With DFT (LDA), we obtain for Ga2ZnTa (space group P4/mmm) a density of states within about 0.2 eV of the Fermi level of 0.507 states/eV per atom.
Calculations on dichromium boride (space group I4/mcm) (biaxial ε∥ = +1%, (001) plane) with DFT (r2SCAN) yield a density of states within about 0.2 eV of the Fermi level of 0.778 states/eV per atom, an energy relative to the unstrained cell of 3.265 meV/atom and a mean in-plane stress, positive in tension of 5.538 GPa.
With DFT (r2SCAN), we obtain for AlAuCu2 (space group P4/mmm) a density of states within about 0.2 eV of the Fermi level of 0.302 states/eV per atom, a mean Fermi velocity of 9.761 10⁵ m/s, an elastic constant C11 of 142.4 GPa, an elastic constant C12 of 146.8 GPa, an elastic constant C13 of 144.8 GPa and an elastic constant C33 of 193.6 GPa.
Calculations on Rh3Nb (space group P6_3/mmc) with DFT-PBEsol yield a density of states within about 0.2 eV of the Fermi level of 0.625 states/eV per atom.
With DFT-PBEsol, we obtain for HfFeAl5 (space group P4/mmm) (-3.6% biaxial strain in the (110) plane, other dimensions held) (remark: doubtful: the average over energy may be far from the value at the Fermi level itself, and can even change the other way) a density of states within about 0.2 eV of the Fermi level of 0.373 states/eV per atom.
Calculations on ZnCuRuMg (space group Pmmm) (biaxial ε∥ = +1.2%, (001) plane) with hybrid DFT (HSE06) yield a density of states within about 0.2 eV of the Fermi level of 0.249 states/eV per atom and a mean Fermi velocity of 7.336 10⁵ m/s.
With hybrid DFT (HSE06), we obtain for V5Al (space group C2/m) (on the lattice of Cr5Al) a density of states within about 0.2 eV of the Fermi level of 0.906 states/eV per atom.
Calculations on IrTi7 (space group P2/m) with LDA (VWN) yield a density of states within about 0.2 eV of the Fermi level of 1.642 states/eV per atom.
With hybrid DFT (HSE06), we obtain for alpha-tungsten monoboride (space group I4_1/amd) a density of states within about 0.2 eV of the Fermi level of 0.243 states/eV per atom, a shear modulus (Hill average) of 231.7 GPa, a Young's modulus (Hill average) of 575.8 GPa, an elastic constant C11 of 620.6 GPa, an elastic constant C12 of 242.4 GPa and an elastic constant C13 of 245.6 GPa. In the lab, WB (β, orthorhombic Bf CrB-type, Cmcm) shows a Young's modulus of 608 GPa.
With DFT-PBEsol, we obtain for CuMnSc2Si4 (space group Amm2) a density of states within about 0.2 eV of the Fermi level of 0.509 states/eV per atom, a spin polarisation near the Fermi level of 1.33 % and a largest spin moment on one atom of 1.496 μB.
Calculations on Mn4TiSc (space group F-43m) (two-up, two-down spin sequence) with MS-PBEl yield a density of states within about 0.2 eV of the Fermi level of 0.882 states/eV per atom and a largest spin moment on one atom of 1.630 μB.
Calculations on L12 Pt3Co (+0.75% strain applied along the [110] axis) with DFT (r2SCAN) yield a density of states within about 0.2 eV of the Fermi level of 0.772 states/eV per atom, a mean Fermi velocity of 4.229 10⁵ m/s, a spin polarisation near the Fermi level of -12.30 %, a largest spin moment on one atom of 2.275 μB, an energy relative to the unstrained cell of -66.05 meV/atom and a uniaxial stress, positive in tension of 0.890 GPa. In the lab, unstrained Pt3Co (Pm-3m) shows an ordered moment of 1.64 μB (for Co, polarized neutron diffraction).
With hybrid DFT (HSE06), we obtain for cobalt digermanide (space group C2/m) (biaxial ε∥ = +1%, (001) plane) a density of states within about 0.2 eV of the Fermi level of 0.354 states/eV per atom.
With HSE12s, we obtain for Zn2MoTi2Zr (space group Cmmm) (-1.5% strain applied along the [001] axis) a density of states within about 0.2 eV of the Fermi level of 0.693 states/eV per atom, an energy relative to the unstrained cell of 1.348 meV/atom and a uniaxial stress, positive in tension of -1.946 GPa.
With r2SCAN-L, we obtain for ditantalum boride (space group I4/mcm) (+3% strain along [100], no Poisson relaxation) a density of states within about 0.2 eV of the Fermi level of 0.469 states/eV per atom.
With r2SCAN+SOC, we obtain for RhCdSi2 (space group P4/nmm) (lattice parameters set to ZnRhSi2 values) a density of states within about 0.2 eV of the Fermi level of 0.254 states/eV per atom.
With DFT-PBEsol, we obtain for AlCuV (space group P4/nmm) (biaxial ε∥ = -1%, (100) plane) a density of states within about 0.2 eV of the Fermi level of 0.548 states/eV per atom, an energy relative to the unstrained cell of 1.959 meV/atom and a mean in-plane stress, positive in tension of -2.175 GPa.
With DFT-PBEsol, we obtain for B5NPSb3 (space group Cm) a density of states within about 0.2 eV of the Fermi level of 0.049 states/eV per atom.
With DFT (r2SCAN), we obtain for Pb2AgLaMg (space group I-4m2) a density of states within about 0.2 eV of the Fermi level of 0.587 states/eV per atom.
With DFT (LDA), we obtain for Sn2Ga4FeSc2 (space group I4/mmm) (remark: doubtful) a density of states within about 0.2 eV of the Fermi level of 0.264 states/eV per atom.
With DFT-PBEsol, we obtain for CuCo3Mo3 (space group R3m) (under 12 GPa) a density of states within about 0.2 eV of the Fermi level of 1.062 states/eV per atom, a spin polarisation near the Fermi level of -1.45 % and a largest spin moment on one atom of 0.706 μB.
Calculations on IrSrGe3 (space group I4mm) with vdW-DF3-opt2 yield a density of states within about 0.2 eV of the Fermi level of 0.340 states/eV per atom.
Calculations on GaCo2Mg2 (space group Immm) with PBEsol+SOC yield a density of states within about 0.2 eV of the Fermi level of 0.590 states/eV per atom, a largest spin moment on one atom of 0.622 μB and a largest orbital moment on one atom, in size of 0.044 μB.
Calculations on Al2Ru7 (space group P-3m1) with optB88-vdW+SOC yield a density of states within about 0.2 eV of the Fermi level of 0.963 states/eV per atom, a largest spin moment on one atom of 0.994 μB and a largest orbital moment on one atom, in size of 0.034 μB.